Calculated properties

Experiment gives unstrained MgSiO3 (Pbca) a volume of 10.42 Å³/atom (diffraction). Within MACE-MPA-0+D3(BJ) (machine-learned potential), MgSiO$_3$ (#155) (-2.4% uniaxial strain along [1-100]) is found to have a mean atomic volume of 9 A^3/atom.
Within rVV10, MoSnS$_2$Se$_2$ (#156) (+1.6% biaxial strain in the (0001) plane) is found to have a mean atomic volume of 23 A^3/atom.